First-principles data

## Ag2Te (disilver telluride) in P63/mmc
r2SCAN meta-GGA results
lattice constant a: 4.574 Å
lattice constant c: 8.421 Å
density: 7.473 g/cm³
mean distance to the nearest neighbour: 2.793 Å
expt.: Ag2Te (orthorhombic): density = 8.4 g/cm³ (298 K)

## ZnSiN2 in R-3m, +0.5% uniaxial strain along [0001]
r2SCAN meta-GGA results
lattice constant a: 2.819 Å
lattice constant c: 14.99 Å
density: 5.868 g/cm³
mean distance to the nearest neighbour: 1.988 Å
shortest distance from Zn to its first shell of neighbours: 2.205 Å
longest distance from Zn to its first shell of neighbours: 2.205 Å

## Mg3Zr2 in R-3m, +3% biaxial strain in the (0001) plane
r2SCAN meta-GGA results
lattice constant a: 3.323 Å
lattice constant c: 38.43 Å
density: 3.461 g/cm³
mean distance to the nearest neighbour: 3.158 Å
shortest distance from Mg to its first shell of neighbours: 3.210 Å
longest distance from Mg to its first shell of neighbours: 3.323 Å

## Sn2PtSe6 in P-3m1
r²SCAN+rVV10 results
lattice constant a: 3.788 Å
lattice constant c: 17.84 Å
density: 6.790 g/cm³
mean distance to the nearest neighbour: 2.645 Å

## In4AlAs3Sb2 in Imm2
r2SCAN meta-GGA results
lattice constant a: 4.382 Å
lattice constant b: 4.401 Å
lattice constant c: 30.96 Å
density: 5.309 g/cm³
mean distance to the nearest neighbour: 2.661 Å

## CaLaNiCu in Amm2, -1.5% uniaxial strain along [001]
r2SCAN meta-GGA results
lattice constant a: 4.159 Å
lattice constant b: 4.027 Å
lattice constant c: 11.03 Å
density: 5.414 g/cm³
mean distance to the nearest neighbour: 2.762 Å
shortest distance from Ni to its first shell of neighbours: 2.524 Å

## BaAu2GaGe in I-4m2, -1.5% biaxial strain in the (110) plane
r2SCAN meta-GGA results
lattice constant a: 4.640 Å
lattice constant c: 10.68 Å
density: 9.736 g/cm³
mean distance to the nearest neighbour: 2.805 Å
shortest distance from Ge to its first shell of neighbours: 2.624 Å
longest distance from Ge to its first shell of neighbours: 2.624 Å

## PbBi2TiO6 in R3
r2SCAN meta-GGA results
lattice constant a: 5.919 Å
lattice constant c: 14.93 Å
density: 8.455 g/cm³
mean distance to the nearest neighbour: 2.097 Å

## HfS2 (hafnium(IV) sulfide) in R-3m, at 1.5 GPa
HSE06+D3 results
lattice constant a: 3.596 Å
lattice constant c: 17.64 Å
density: 6.120 g/cm³
mean distance to the nearest neighbour: 2.524 Å
shortest distance from Hf to its first shell of neighbours: 2.524 Å
longest distance from Hf to its first shell of neighbours: 2.524 Å
expt.: HfS2 (hexagonal, P-3m1) at ambient pressure: density = 6.03 g/cm³ (theoretical density)

## MgCdZnS3 in R3m
HSE06 hybrid DFT results
lattice constant a: 4.001 Å
lattice constant c: 29.46 Å
density: 3.638 g/cm³
mean distance to the nearest neighbour: 2.418 Å

## GaAlNP in P3m1, -2.25% uniaxial strain along [11-20]
r2SCAN meta-GGA results
lattice constant a: 3.499 Å
lattice constant c: 11.50 Å
density: 3.917 g/cm³
mean distance to the nearest neighbour: 2.038 Å
shortest distance from Ga to its first shell of neighbours: 2.070 Å
longest distance from Ga to its first shell of neighbours: 2.352 Å

## BaMg2As2O8 in R-3, at 6 GPa
r2SCAN meta-GGA results
lattice constant a: 4.954 Å
lattice constant c: 21.89 Å
density: 4.965 g/cm³
mean distance to the nearest neighbour: 1.825 Å
shortest distance from Mg to its first shell of neighbours: 2.025 Å
longest distance from Mg to its first shell of neighbours: 2.061 Å

## NaLiTiF6 in P312
r2SCAN meta-GGA results
lattice constant a: 5.098 Å
lattice constant c: 4.549 Å
density: 3.111 g/cm³
mean distance to the nearest neighbour: 1.939 Å

## Zn4InGaO7 in P63/mmc
r2SCAN meta-GGA results
lattice constant a: 3.279 Å
lattice constant c: 32.84 Å
density: 6.061 g/cm³
mean distance to the nearest neighbour: 1.970 Å
shortest distance from Zn to its first shell of neighbours: 1.957 Å
longest distance from Zn to its first shell of neighbours: 1.990 Å
expt.: a = 3.285, c = 32.906 Å (single crystal, single-crystal XRD)

## Y3LuCo4 in Cm, at 7.5 GPa
r2SCAN meta-GGA results
lattice constant a: 7.850 Å
lattice constant b: 7.468 Å
lattice constant c: 5.313 Å
density: 7.772 g/cm³
mean distance to the nearest neighbour: 2.502 Å
shortest distance from Co to its first shell of neighbours: 2.197 Å

## CdPb3Sn2S6 in Pm, at 6 GPa
DFT (PBEsol) results
lattice constant a: 5.654 Å
lattice constant b: 3.943 Å
lattice constant c: 11.93 Å
density: 7.266 g/cm³
mean distance to the nearest neighbour: 2.751 Å
shortest distance from Sn to its first shell of neighbours: 2.707 Å

## Si3C in Imm2, -4.5% biaxial strain in the (001) plane
r2SCAN meta-GGA results
lattice constant a: 3.261 Å
lattice constant b: 11.00 Å
lattice constant c: 6.254 Å
density: 2.852 g/cm³
mean distance to the nearest neighbour: 1.952 Å
shortest distance from Si to its first shell of neighbours: 1.968 Å

## Ag3In in I4/mmm
r2SCAN meta-GGA results
lattice constant a: 4.209 Å
lattice constant c: 8.283 Å
density: 9.923 g/cm³
mean distance to the nearest neighbour: 2.952 Å

## Ir3In2Al in P4/mmm, +2.4% biaxial strain in the (001) plane
r2SCAN meta-GGA results
lattice constant a: 3.090 Å
lattice constant c: 10.03 Å
density: 14.45 g/cm³
mean distance to the nearest neighbour: 2.712 Å
shortest distance from Al to its first shell of neighbours: 2.624 Å
longest distance from Al to its first shell of neighbours: 2.624 Å

## BaMgCu2 in R3m
r2SCAN meta-GGA results
lattice constant a: 4.339 Å
lattice constant c: 18.61 Å
density: 4.741 g/cm³
mean distance to the nearest neighbour: 2.771 Å

## LiMgBN2 in I-4m2
r2SCAN meta-GGA results
lattice constant a: 3.757 Å
lattice constant c: 8.871 Å
density: 1.859 g/cm³
mean distance to the nearest neighbour: 1.632 Å
expt.: LiMgBN2 (tetragonal): density = 1.81 g/cm³ (X-ray density)

## CuInSe2 in P-4m2
r2SCAN meta-GGA results
lattice constant a: 4.126 Å
lattice constant c: 5.777 Å
density: 5.678 g/cm³
mean distance to the nearest neighbour: 2.474 Å
shortest distance from Se to its first shell of neighbours: 2.425 Å
longest distance from Se to its first shell of neighbours: 2.619 Å
expt.: CuInSe2 (chalcopyrite, I-42d): density = 5.74 g/cm³

## Ge3Si6C in Cm, -3% uniaxial strain along [001]
r2SCAN meta-GGA results
lattice constant a: 12.43 Å
lattice constant b: 3.776 Å
lattice constant c: 8.945 Å
density: 3.589 g/cm³
mean distance to the nearest neighbour: 2.199 Å
shortest distance from C to its first shell of neighbours: 1.986 Å

## Ag2ZnSnS4 in I-4, at 4 GPa
HSE06 hybrid DFT results
lattice constant a: 5.737 Å
lattice constant c: 10.66 Å
density: 4.998 g/cm³
mean distance to the nearest neighbour: 2.370 Å
shortest distance from Sn to its first shell of neighbours: 2.383 Å
longest distance from Sn to its first shell of neighbours: 2.383 Å
expt.: Ag2ZnSnS4 (pirquitasite, I-4) at ambient pressure: density = 4.822 g/cm³ (calculated from X-ray cell, X-ray diffraction); Ag2ZnSnS4 (I-4) at ambient pressure: a = 5.813, c = 10.779 Å (295 K, joint neutron and X-ray powder Rietveld refinement)

## In4GaPAs4 in Imm2, -0.8% uniaxial strain along [010]
r2SCAN meta-GGA results
lattice constant a: 4.219 Å
lattice constant b: 4.194 Å
lattice constant c: 30.09 Å
density: 5.362 g/cm³
mean distance to the nearest neighbour: 2.569 Å
shortest distance from In to its first shell of neighbours: 2.568 Å

## Mg2PbSiSb4 in I-4, -0.8% biaxial strain in the (001) plane
r2SCAN meta-GGA results
lattice constant a: 6.439 Å
lattice constant c: 12.74 Å
density: 4.847 g/cm³
mean distance to the nearest neighbour: 2.684 Å
shortest distance from Si to its first shell of neighbours: 2.584 Å
longest distance from Si to its first shell of neighbours: 2.584 Å

## InS in Pnnm, +1% biaxial strain in the (100) plane
r2SCAN meta-GGA results
lattice constant a: 4.608 Å
lattice constant b: 10.76 Å
lattice constant c: 4.003 Å
density: 4.914 g/cm³
mean distance to the nearest neighbour: 2.529 Å
shortest distance from S to its first shell of neighbours: 2.529 Å
expt.: InS (Pnnm): a = 4.443, b = 10.642, c = 3.94 Å (diffraction, on the paper's own axes); unstrained InS (orthorhombic, Pnnm): density = 5.2 g/cm³ (298 K)

## Zr2TiIr2In3 in Amm2
r2SCAN meta-GGA results
lattice constant a: 3.190 Å
lattice constant b: 12.99 Å
lattice constant c: 7.462 Å
density: 10.30 g/cm³
mean distance to the nearest neighbour: 2.784 Å

## Ca3InO in Pm-3m, at 4 GPa
r2SCAN meta-GGA results
lattice constant a: 4.758 Å
density: 3.871 g/cm³
mean distance to the nearest neighbour: 2.576 Å
shortest distance from In to its first shell of neighbours: 3.364 Å
longest distance from In to its first shell of neighbours: 3.364 Å
change in volume: -6.317 %

## InAl4Sb5 in I-4m2, -1.6% biaxial strain in the (001) plane
r2SCAN meta-GGA results
lattice constant a: 4.350 Å
lattice constant c: 31.72 Å
density: 4.601 g/cm³
mean distance to the nearest neighbour: 2.678 Å
shortest distance from Sb to its first shell of neighbours: 2.660 Å
longest distance from Sb to its first shell of neighbours: 2.791 Å

## Ga3P2Sb in I-4m2, +0.8% biaxial strain in the (001) plane
r2SCAN meta-GGA results
lattice constant a: 4.046 Å
lattice constant c: 16.91 Å
density: 4.713 g/cm³
mean distance to the nearest neighbour: 2.438 Å
shortest distance from Sb to its first shell of neighbours: 2.590 Å
longest distance from Sb to its first shell of neighbours: 2.590 Å

## TaMo2S5Se in P3m1
rVV10 results
lattice constant a: 3.292 Å
lattice constant c: 18.54 Å
density: 5.841 g/cm³
mean distance to the nearest neighbour: 2.473 Å